DFT results

Formula	Space group	Case	Functional	Remark	Result	experiment
PtTeClF	P-1	-	rVV10	-	bulk modulus 31 GPa	-
scheelite lanthanum niobate	-	biaxially strained by +1.6% in the (001) plane	HISS	-	volume 14.2 Å³ per atom	unstrained LaNbO4 (C2/c): volume = 13.95 Å³/atom (diffraction)
W2YLaN6	Amm2	-	r2SCAN	-	formation energy -1.15 eV per atom	-
NbRu5	P-62m	-	PET-OMAD-S (machine-learned potential)	-	bulk modulus 285 GPa	-
Ga4AuAgCa6	I4/mmm	-	HSEsol	-	calculated band gap 0.00 eV	-
Ga2CuRh	I-4m2	-	HSE06	without LO-TO splitting	highest zone-center phonon 213 cm⁻¹	-
Ga5N2As2Sb	R3m	-	HISS	-	calculated band gap 0.00 eV	-
InMg9Si2	P4/mmm	-	SevenNet-0 (machine-learned potential)	-	elastic constant C44 8.49 GPa; Poisson's ratio (Hill average) 0.389; longitudinal speed of sound in a polycrystal 4.501 km/s; transverse speed of sound in a polycrystal 1.917 km/s; elastic Debye temperature 234.9 K	-